Simulation summary

Task: estimate the PET-MAD-S 1.6 (machine-learned potential) result for shandite-type Sn<sub>2</sub>Ni<sub>3</sub>S<sub>2</sub> ((11-20) biaxial strain, ε = +1%).
Answer: energy relative to the unstrained structure 1.282 meV per atom and average in-plane stress (tensile positive) 1.206 GPa

Q: What does DFT (LDA) give for MnCoSn (P63/mmc)?
A: The net spin moment is 1.07 μB per atom.
Measurements on it find a saturation moment per atom of 0.7 μB (Ni2In type).

Task: estimate the HSEsol result for ZnGeN2 (P21/c).
Answer: calculated min. direct gap 2.696 eV
Experimentally, ZnGeN2 (Pna21) has a band gap of 3.2 eV (powder, diffuse reflectance at room temperature).

Task: estimate the PBE+U result for HgEu<sub>2</sub>Li<sub>2</sub> (P4/mbm, no. 127).
Answer: maximum local spin moment 6.860 μB